GGA-PBEsol run on CsN₂P (space group No. 227) (remark: without LO-TO splitting) finished: highest zone-center phonon frequency = 1178 cm-1
r²SCAN run on Pd₃Rh₂ (space group No. 139) (remark: without LO-TO splitting) finished: highest zone-center phonon frequency = 222 cm-1
GGA-PBEsol run on Cd₂CuInSe₄ (space group No. 8) (remark: without LO-TO splitting) finished: highest zone-center phonon frequency = 202 cm-1
GGA-PBEsol run on Co2InGe2 (space group P-3m1) (remark: without LO-TO splitting) finished: highest zone-center phonon frequency = 323 cm-1
GGA-PBEsol run on Ag₂La₂O₅ (space group No. 12), under an applied pressure of 8 GPa (remark: without LO-TO splitting) finished: highest zone-center phonon frequency = 574 cm-1
r²SCAN run on BaMgOPo (space group P63mc), +3% biaxial strain in the (0001) plane (remark: without LO-TO splitting) finished: highest zone-center phonon frequency = 632 cm-1
SevenNet-l3i5 (machine-learned potential) run on Hf4ZnSnC2 (space group P-6m2) (remark: without LO-TO splitting) finished: highest zone-center phonon frequency = 492 cm-1
GGA-PBEsol run on MoSi₂Ti₃ (space group No. 42) (remark: without LO-TO splitting) finished: highest zone-center phonon frequency = 465 cm-1
PET-MAD-S 1.6 (machine-learned potential) run on AuBaIn₃ (space group No. 107), biaxial ε_∥ = +1%, (110) plane (remark: without LO-TO splitting) finished: highest zone-center phonon frequency = 148 cm-1
PET-OMat-S (machine-learned potential) run on AlGaNa₂S₄ (space group No. 82) (remark: without LO-TO splitting) finished: highest zone-center phonon frequency = 428 cm-1
r²SCAN run on Bi₂In₃P (space group No. 156) (remark: without LO-TO splitting) finished: highest zone-center phonon frequency = 283 cm-1
SevenNet-l3i5 (machine-learned potential) run on AsLi₂Rb (space group No. 225) (remark: without LO-TO splitting) finished: highest zone-center phonon frequency = 208 cm-1
MACE-MPA-0 (machine-learned potential) run on AlCdCuS₃ (space group No. 8), +2% biaxial (001) strain at constant perpendicular cell length (remark: without LO-TO splitting) finished: highest zone-center phonon frequency = 415 cm-1
r²SCAN run on potassium tantalate (KTaO₃) (space group No. 221), shear strain of +1.2% between the [001] and [110] directions (remark: without LO-TO splitting) finished: highest zone-center phonon frequency = 536 cm-1; vs experiment: unstrained KTaO3 (Pm-3m): highest zone-centre phonon = 543 cm⁻¹ (powder, 300 K, infrared reflectivity)
r²SCAN run on Mo₄NbTi (space group No. 216) (remark: without LO-TO splitting) finished: highest zone-center phonon frequency = 363 cm-1
HSEsol run on MnPt (space group Pmma) (remark: not the ground state; doubtful; without LO-TO splitting) finished: highest zone-center phonon frequency = 240 cm-1